Compound	Space group	System	expt.	Functional	Remark	Result
ScF$_3$	Pnma, no. 62	-	-	r2SCAN meta-GGA	-	elastic shear modulus 56 GPa; Young modulus 140 GPa
MnF$_3$	P2$_1$/c, no. 14	-	MnF3 (monoclinic, C2/c): ordered moment 4 μB (for Mn, neutron diffraction)	r2SCAN+U	-	maximum on-site magnetic moment 3.31 μB; J$_s$ 0.92 T; energy gain of the FM state over the most stable alternative spin configuration 3 meV per magnetic atom
MnSiO$_3$	R$\bar{3}$, no. 148	-	MnSiO3 (P-1): volume 11.60 Å³/atom (diffraction)	r2SCAN+U+rVV10	-	volume 9.4 Å³ per atom
TlNb$_2$MoF$_6$	R$\bar{3}$m, no. 166	-	-	r2SCAN+U	the magnetic order is undecided	net spin moment 0.02 Bohr magnetons per atom
CuFe$_2$O$_2$Cl$_4$	P4$_2$/m, no. 84	-	-	r2SCAN+rVV10	-	volume 21.5 Å³ per atom
Li$_2$CaH$_4$	Cm, no. 8	-	-	r2SCAN meta-GGA	-	theoretical density 1.31 g/cc
P2O2Cl2F2	P-1	-	-	r2SCAN+D4	-	theoretical density 2.22 g/cc
LiMgNb2B6	R3m	no spin	-	r2SCAN meta-GGA	-	elastic shear modulus 77 GPa; Young modulus 191 GPa
BaMg2Sb2	P-3m1	-	-	diffusion Monte Carlo on cohesion (with LDA's fixed nodes, against r2SCAN+rVV10)	-	cohesive energy correction ΔE$_{coh}$ from diffusion quantum Monte Carlo -0.25 eV atom⁻¹
PBrCl$_8$	Imm2, no. 44	-	-	r2SCAN+D4	-	E$_f$ -0.51 eV atom⁻¹
AgPb$_4$O$_4$Cl	P4/n, no. 85	-	-	r2SCAN+rVV10	-	E$_f$ -1.16 eV atom⁻¹
CsMnVO$_4$	R$\bar{3}$m, no. 166	-	-	r2SCAN+U	-	energy gain of the FM state over the most stable alternative spin configuration -19 meV per magnetic atom
LaCu$_3$Se$_3$	R$\bar{3}$, no. 148	-	-	r2SCANh	-	calculated energy gap 1.88 eV
Li5Sc2Nb2C3	P-3m1	-	-	r2SCAN meta-GGA	-	maximum on-site magnetic moment 0.10 μB; J$_s$ 0.04 T; abs(P(E$_F$)) 1 %; energy gain of the FM state over the most stable alternative spin configuration 10 meV per magnetic atom
Rb$_2$HgF$_4$	I4/mmm, no. 139	-	-	DD-r2SCANH with spin-orbit coupling	-	calculated energy gap 6.34 eV
Na$_2$SiO$_3$	Cmc2$_1$, no. 36	-	formation enthalpy -1520 kJ/mol (298 K)	HSE06 hybrid DFT	-	E$_f$ -2.43 eV atom⁻¹
hexagonal BN	-	-	BN (hexagonal (layered), P63/mmc): smallest direct gap 6.42 eV (film, 300 K, photocurrent excitation spectroscopy)	HSE06 hybrid DFT	-	calculated direct gap E$_g$^dir 6.02 eV
NiCoS$_4$	P2/m, no. 10	-	-	r2SCAN meta-GGA	-	calculated energy gap 0.00 eV
LiFe$_2$VO$_6$	R3, no. 146	-	-	r2SCAN+U	-	maximum on-site magnetic moment 3.91 μB; J$_s$ 0.00 T; energy gain of the FM state over the most stable alternative spin configuration -34 meV per magnetic atom
AgMn2Se3	Cc	-	-	r2SCAN+rVV10	-	net spin moment 1.50 Bohr magnetons per atom
EuOs$_4$Al$_2$Si$_2$	I4/mmm, no. 139	-	-	r2SCAN meta-GGA	-	net spin moment 0.64 Bohr magnetons per atom
CeFe2B2C	I4/mmm, No. 139	-	-	r2SCAN meta-GGA	-	bulk modulus 143 GPa
YbBi$_2$O$_4$Br	P4/mmm, no. 123	-	-	r2SCAN meta-GGA	-	calculated direct gap E$_g$^dir 0.90 eV
Ce$_2$AlB$_9$	Cmmm, no. 65	-	-	r2SCAN meta-GGA	-	E$_f$ -0.56 eV atom⁻¹
Li$_3$AgGe	R$\bar{3}$m, no. 166	-	-	r2SCAN+rVV10	-	calculated energy gap 0.00 eV
LaCu$_2$O$_4$	I4$_1$/a, no. 88	-	-	DFT (PBEsol)	-	volume 11.8 Å³ per atom
MgIn$_2$Se$_4$	P2$_1$/m, no. 11	-	-	r2SCAN+rVV10	-	E$_f$ -0.89 eV atom⁻¹
LiCaC2N	C2/m	-	-	r2SCAN meta-GGA	-	theoretical density 2.06 g/cc; atomisation energy per atom 5.17 eV atom⁻¹
TlAgCu2S2	C2/m	-	-	r2SCAN+rVV10	-	volume 19.0 Å³ per atom
Li$_2$Pd$_3$O$_7$	P$\bar{1}$, no. 2	-	-	r2SCAN meta-GGA	-	volume 11.1 Å³ per atom
Ca$_2$Mn$_3$Sb$_2$O$_{12}$	R3, no. 146	-	-	r2SCAN meta-GGA	-	theoretical density 4.96 g/cc; energy above the lowest-energy combination of other phases 36 meV/atom; atomisation energy per atom 4.99 eV atom⁻¹
CaU$_2$N$_4$	R$\bar{3}$m, no. 166	-	-	r2SCAN meta-GGA	-	theoretical density 9.61 g/cc; atomisation energy per atom 6.17 eV atom⁻¹; density of states at the Fermi level 0.338 per eV per atom